## trigonal SnSeO [No. 144]
DFT-PBEsol results
compression modulus: 20 GPa

## tetragonal CoPtSi [No. 129]
DFT-PBEsol results
density of electronic states g(E) within roughly 0.2 eV on either side of the Fermi level: 0.796 states/eV per atom
G<sub>Hill</sub>: 66.64 GPa
Hill-averaged Young's modulus: 183.2 GPa
c<sub>11</sub>: 313.1 GPa
c<sub>12</sub>: 187.7 GPa
c<sub>13</sub>: 207.6 GPa

## hcp cobalt metal [No. 194], uniaxial strain ε = -0.8% along [1-100]
MEAM (force field) results
volume: 11 A^3/atom
expt.: unstrained Co (P63/mmc): volume = 11.07 Å³/atom (diffraction)

## tetragonal ZnHgSe<sub>2</sub> [No. 115]
PBEsol+D3(BJ) results
remark: without LO-TO splitting
maximum zone-center phonon frequency (no LO-TO splitting): 248 cm^-1

## MgZnSiAl2 [I4mm]
hybrid DFT (HSE06) results
remark: doubtful: it includes the strain energy of another functional's geometry
ΔH<sub>f</sub>: 0.0 eV atom⁻¹

## cubic Mg<sub>4</sub>SiGeO<sub>8</sub> [No. 216]
hybrid DFT (HSE06) results
calculated band gap: 6.0 eV

## monoclinic SbTeSe<sub>3</sub> [No. 11]
DFT-PBEsol results
remark: without LO-TO splitting
maximum zone-center phonon frequency (no LO-TO splitting): 230 cm^-1

## trigonal La<sub>3</sub>YLu<sub>2</sub>O<sub>9</sub> [No. 156]
HSEsol results
calculated E<sub>g</sub> (direct): 5.473 eV

## tetragonal CoCuAl<sub>2</sub> [No. 123], in the unit cell of RuCuAl<sub>2</sub>
DFT (r2SCAN) results
remark: without LO-TO splitting
maximum zone-center phonon frequency (no LO-TO splitting): 393 cm^-1

## Pb2BiInS5 [Cmc21], on the lattice of Ba2BiInS5
DFT (r2SCAN) results
calculated band gap: 1.7 eV

## tetragonal MgZrHg [No. 129]
DFT-PBEsol results
volume: 21 A^3/atom

## trigonal HgCd<sub>7</sub>S<sub>6</sub>Se<sub>2</sub> [No. 156]
Stillinger-Weber (force field) results
G<sub>Hill</sub>: 36.28 GPa
Hill-averaged Young's modulus: 90.57 GPa
c<sub>11</sub>: 110.5 GPa
c<sub>12</sub>: 36.66 GPa
c<sub>13</sub>: 32.49 GPa
c<sub>33</sub>: 115.1 GPa

## monoclinic Mo<sub>3</sub>AgO<sub>8</sub> [No. 12]
DFT-PBEsol results
remark: doubtful
unit-cell parameter c: 11.56 Å

## monoclinic dicesium zinc tetraiodide [No. 11], in the unit cell of Cs<sub>2</sub>CdI<sub>4</sub>
hybrid DFT (HSE06) results
calculated band gap: 4.3 eV

## orthorhombic Zr<sub>4</sub>P<sub>3</sub>O [No. 65], sheared by +2.4% between the [001] and [010] axes
DFT (LDA) results
density of electronic states g(E) within roughly 0.2 eV on either side of the Fermi level: 0.499 states/eV per atom
strain energy: 1.505 meV atom⁻¹
shearing stress: 1.269 GPa

## orthorhombic ScBiO<sub>4</sub> [No. 65]
DFT-PBEsol results
remark: doubtful: the gap is so narrow that the bands may be inverted
directional harmonic mean hole mass ⟨1/m<sub>h</sub>*⟩⁻¹: 1.598 m_0

## monoclinic V<sub>2</sub>Sn<sub>3</sub>Se<sub>10</sub> [No. 12]
rVV10 results
density of electronic states g(E) within roughly 0.4 eV on either side of the Fermi level: 0.627 states/eV per atom
spin polarization around the Fermi energy: 40.61 %
largest atomic spin magnetic moment: 1.043 μB

## cubic NaPb<sub>4</sub>Ta<sub>3</sub>O<sub>12</sub> [No. 229]
r²SCAN+rVV10 results
volume: 13 A^3/atom

## tetragonal GeMg<sub>4</sub>O<sub>5</sub> [No. 139], at p = 20 GPa
mBJ results
spectral reflectance at 589 nm: 12.31 %
real refractive index (193 nm): 1.600
optical constant k at λ = 193 nm: 0.322

## tetragonal CoNi<sub>5</sub>Ti [No. 107]
EAM (force field) results
remark: without LO-TO splitting
maximum zone-center phonon frequency (no LO-TO splitting): 307 cm^-1

## A15 Nb3Sn [Pm-3n], -3% biaxial strain in the (110) plane
hybrid DFT (HSE06) results
strain energy: 13.02 meV atom⁻¹
mean in-plane stress (negative in compression): -7.823 GPa

## tetragonal cadmium metaborate [No. 87]
r²SCAN+D3(BJ) results
volume: 10 A^3/atom

## monoclinic RbKGe<sub>2</sub>H<sub>6</sub> [No. 6]
DFT-PBEsol results
compression modulus: 13 GPa

## In2Se5 [Cc]
r²SCAN+D3(BJ) results
volume: 28 A^3/atom